Simulation summary

C40 TaSi2 in P6222, (0001) surface, 6.6 Å film by PBE => DOS within ~0.2 eV of E$_{F}$ 0.836 states/eV per atom
nitratine (NaNO$_{3}$) in R-3c, substitutional Ge on the N site, 1 out of 6 by PBE => net spin magnetic moment per cell 0.997 μ_B, maximum local spin moment 0.225 μ_B
Al3GaAs4 in P-43m by PBE => heat of formation -0.45 eV/atom
monoclinic Al$_{2}$GeSiO$_{7}$ in Cm, substitutional F on the O site (site 5 of 5), 14.3% F substitution by r2SCAN (remark: doubtful: differences from other cells or methods may come from unequal k-meshes, smearings or other settings) => maximum local spin moment 0.118 μ_B
InGaSeTe, sheet by PBEsol (remark: doubtful) => VBM depth below vacuum 4.89 eV
orthorhombic CoPd (100) surface in Pmmn, t$_{film}$ = 4.0 Å by PBEsol => DOS within ~0.2 eV of E$_{F}$ 1.258 states/eV per atom, spin polarization P close to the Fermi level -72.95 %, maximum local spin moment 2.062 μ_B
Sn3Ge3N8 in P-6 by PBEsol (remark: doubtful) => harmonic average of the effective mass of holes over crystal directions 1.760 m0
trigonal Mo$_{4}$SSe$_{7}$ in P3m1, neutral Mo-site vacancy (site 3 of 4), 36-atom host supercell, chemical potentials taken from the elemental phases by PBE+D3(BJ) => formation enthalpy 5.37 eV
cubic Ga$_{4}$Sb$_{3}$As in P-43m by PBE => DOS within ~0.4 eV of E$_{F}$ 0.045 states/eV per atom, Hill-averaged shear modulus G$_{H}$ 30.98 GPa, Hill-averaged Young's modulus 76.55 GPa, mixing energy relative to GaSb and GaAs in the F-43m structure 21.00 meV per atom, polycrystalline Poisson's ratio ν (Hill average) 0.235, Vickers hardness predicted by an empirical model 4.678 GPa
β-Sn$_{3}$N$_{4}$ (0001) surface in P6$_{3}$/m, t$_{film}$ = 5.2 Å by PBE => work function Φ 5.68 eV
tetragonal LuNi$_{2}$B$_{2}$C in I4/mmm by LDA => calculated energy band gap 0.00 eV; vs observed: band gap = 0 eV (a metal, no gap)
cubic Mg$_{2}$AgZn in Fm-3m, neutral Mg-on-Zn antisite defect, 32-atom simulation cell by PBE => average outward breathing displacement of the defect's nearest neighbours 0.092 Å, maximum host-atom displacement 0.092 Å
MgIn in Cmmm, under -2% of biaxial strain in the (110) plane ({100} on the underlying cubic axes) by PBE => DOS within ~0.4 eV of E$_{F}$ 0.409 states/eV per atom
monoclinic CuGaSeTe (010) surface in Cc, t$_{film}$ = 4.1 Å by PBEsol => average distance from each atom to its closest neighbor 2.399 Å, z$_{max}$ − z$_{min}$ of the slab's atomic positions 2.641 Å, smallest interatomic separation 2.325 Å
WReS4 in C2/m, sheet, 2 layers by LDA => DOS within ~0.2 eV of E$_{F}$ 0.480 states/eV per atom
orthorhombic VFeB$_{2}$ (010) surface in Amm2, t$_{film}$ = 6.0 Å by PBE => E$_{surf}$ 3.61 J/m^2
hexagonal PdNiSi (10-10) surface in P-62m, t$_{film}$ = 21.2 Å by PBE => DOS within ~0.2 eV of E$_{F}$ 0.290 states/eV per atom
CuAuSn in I4/mmm, (001) surface, 19.4 Å film by PBEsol => E$_{surf}$ 0.99 J/m^2
1T-SnSe2 in P-3m1, sheet, 3 layers by r2SCAN+rVV10 => calculated energy band gap 0.89 eV; vs observed: SnSe2 (P-3m1): band gap = 1.03 eV (n-type)
B2 TiRu in Pm-3m, neutral Ti-site vacancy, 32-atom simulation cell by r2SCAN => DOS within ~0.4 eV of E$_{F}$ 0.342 states/eV per atom
monoclinic Cu$_{2}$GeSe$_{3}$ in Cc, neutral Cu-site vacancy (site 1 of 2), 36-atom host supercell, chemical potentials taken from the elemental phases by r2SCAN => formation enthalpy 0.34 eV
MgZnGe2O6 in C2/c by PBEsol (remark: doubtful) => harmonic average of the effective mass of holes over crystal directions 2.349 m0
GaAl3PAs3 in R3m, (11-20) surface, 4.0 Å film by PBE => average distance from each atom to its closest neighbor 2.380 Å, z$_{max}$ − z$_{min}$ of the slab's atomic positions 2.566 Å, smallest interatomic separation 2.303 Å
orthorhombic Zr$_{2}$VC$_{3}$ in Immm by PBEsol => heat of formation -0.66 eV/atom
hexagonal NiPt (11-20) surface in P-6m2, t$_{film}$ = 5.4 Å by PET-OMat-S (machine-learned potential) => E$_{surf}$ 2.14 J/m^2
rhombohedral Sb$_{2}$SeTe$_{2}$ in R3m by HSEsol => calculated energy band gap 0.26 eV; vs observed: Sb2SeTe2 (R-3m): band gap = 0.34 eV (296 K, optical transmission)
monoclinic Cd$_{2}$MgZn$_{7}$Te$_{10}$ in Pm by SevenNet-l3i5 (machine-learned potential) => average volume per atom 31.4 A^3/atom
triclinic Ga$_{4}$AlAsPSb$_{3}$ in P1 by r2SCAN => average volume per atom 25.7 A^3/atom
tetragonal Co$_{2}$NiSi$_{6}$ (100) surface in I4/mmm, t$_{film}$ = 5.6 Å by PET-OMAD-S (machine-learned potential) (remark: doubtful: the cells may differ in a second way, such as a distortion that only some of them made, so their differences needn't come from the stated change) => E$_{surf}$ 1.82 J/m^2
triclinic MoTe$_{4}$Br in P-1, sheet, number of layers: 2 by rVV10 => calculated energy band gap 0.86 eV
orthorhombic Sb$_{2}$Se$_{3}$ in Pnma, sheet, number of layers: 2 by HSE06@PBE => calculated energy band gap 1.23 eV; vs observed: bulk Sb2Se3 (orthorhombic, Pnma): band gap = 1.2 eV
hexagonal CsMgCl3 in P63/mmc, (11-20) surface, 7.5 Å film by HSE06@PBE => conduction band minimum below the vacuum level 1.78 eV